Formula, Symmetry, Case, Method, Remark, Volume [Å³ per atom], lab value
ZrNb₂CN₂, Immm, -, PBEsol, -, 11.3, -
InGa₅N₆, Cm, (001)-plane biaxial strain: +0.5%, SevenNet-0 (machine-learned potential), -, 12.5, -
NbCl₅, P2₁/c, -, PBE+D3(BJ), doubtful, 29.6, volume = 26.72 Å³/atom (diffraction)
W₂NbCrN₄, P3m1, (0001)-plane biaxial strain: +1%, CHGNet 0.3.0 (machine-learned potential), -, 10.2, -
AlScTa₂O₈, P2, -, SevenNet-l3i5 (machine-learned potential), -, 11.2, -
LiI, Fm-3m, at 3 GPa, r²SCAN, -, 24.5, LiI (Fm-3m) at ambient pressure: volume = 27.00 Å³/atom (diffraction)
K₅PS₄Cl₂, Amm2, -, PET-OMAD-S (machine-learned potential), -, 30.0, -
HfPdS₄, P2/m, -, rev-vdW-DF2, -, 20.1, -